Calculated properties

PBE predicts that GaInAsSb (Pmm2) (biaxial ε∥ = -1.2%, (001) plane) has a cell volume per atom of 29.5 Å³ per atom. PBE+U gives the lutetium aluminum vanadium oxide Lu3Al5VO14 (P321) a largest single-site spin moment (m_max) of 1.020 μB. Experimentally, SiC (3C, F-43m) at ambient pressure has a smallest direct gap of 6.0 eV (298 K). GW (G₀W₀@PBE) gives 4H-SiC (under 9 GPa pressure) a calculated min. direct gap of 4.370 eV. PBEsol predicts that the cesium lead tin chloride Cs2PbSnCl6 (P4/mmm) (+3.6% shear, axes [110] and [001]) has an effective mass of electrons of 0.21 m0. PBE gives AlBN2 (R3m) (under biaxial strain of +1% in the (0001) plane, other dimensions fixed) an energy relative to the unstrained structure of 2.823 meV atom⁻¹ and an average in-plane stress (tensile positive) of 5.569 GPa. vdW-DF-cx gives TiCu intermetallic (P-6m2) a lowest zone-center optical phonon frequency (negative if imaginary) of 111.6 1/cm. PBE predicts that Ag2InAlO4 (P1) has an E − E(C2/m ordering) of -6.521 meV atom⁻¹. PET-MAD-S 1.6 (machine-learned potential) gives the tantalum oxide Ta2O5 (Cmmm) (biaxial ε∥ = +0.75%, (001) plane) (remark: without LO-TO splitting) a maximum zone-center phonon frequency (no LO-TO splitting) of 789 1/cm. In experiments on Al3GaO6 (alloy, R-3c), the band gap is 7.88 eV (film, XPS energy-loss onset). LDA gives the aluminum gallium oxide Al3GaO6 (R3) a calculated electronic band gap of 5.09 eV. MACE-MPA-0 (machine-learned potential) gives the lead hafnium titanium oxide Pb2HfTiO6 (P4/mmm) (remark: without LO-TO splitting) a maximum zone-center phonon frequency (no LO-TO splitting) of 718 1/cm. MACE-MPA-0 (machine-learned potential) gives the molybdenum tungsten chromium nitride MoWCrN3 (P3m1) a ΔEf of -0.36 eV per atom. PBE predicts that SrCaCu2O4 (P4/mmm) (+1% biaxial strain in the (001) plane, other dimensions held) has a calculated electronic band gap of 0.00 eV. revTPSS predicts that the calcium bismuth niobium oxide Ca2BiNbO6 (Pmm2) (remark: doubtful) has a reciprocal of the direction-averaged inverse hole effective mass of 1.156 m0. PBE gives Sn2MgSr2BaO8 (P-3m1) a density ρ of 5.248 g/cc, a nearest-neighbor distance averaged over all atoms of 2.087 Å, a lattice constant a of 5.879 Å, a unit cell dimension c of 7.424 Å and a ⟨d⟩ from the Sn site to its 4 NNs of 1.960 Å. PBE predicts that the indium aluminum phosphide In2AlP3 (P3m1) (under uniaxial strain of -0.8% in the [0001] direction) has a cell volume per atom of 24.3 Å³ per atom. r2SCAN gives PbSnCdS3 (I4mm) an electronic density of states near the Fermi level (within about 0.2 eV) of 0.030 states/eV per atom. PET-OMAD-S (machine-learned potential) predicts that MgCd2 intermetallic (Fd-3m) (with the lattice vectors of MgZn2) has a bulk modulus K of 220 GPa. PBEsol predicts that GaB2N2P (P3m1) has a calculated electronic band gap of 0.62 eV. PBEsol predicts that SnSiC2 (P63mc) (biaxial ε∥ = -1.6%, (0001) plane) has an energy relative to the unstrained structure of 8.955 meV atom⁻¹ and an average in-plane stress (tensile positive) of -7.012 GPa. LDA gives a 2D form of hafnium zirconium selenide HfZrSe4 a conduction band minimum below the vacuum level of 5.38 eV. PBEsol predicts that Hf2GeSiS2 (P-4m2) has a lowest zone-center optical phonon frequency (negative if imaginary) of 97.79 1/cm. HSE06 predicts that SiGeC4P8 (P-43m) has a calculated electronic band gap of 0.00 eV. When unstrained AgI (sphalerite, F-43m) is measured, the refractive index is 2.22 (at 589 nm). When unstrained AgI (zinc blende, F-43m) is measured, the electronic permittivity is 4.72. PBE+D4 predicts that γ-AgI (biaxial ε∥ = -1.5%, (001) plane) has a mean electronic dielectric constant ε∞ of 5.111 and a static refractive index n(0) averaged over directions of 2.261. PBEsol predicts that TaV3O8 (Cmmm) (remark: doubtful: it includes the strain energy of another functional's geometry) has a ΔEf of -2.65 eV per atom.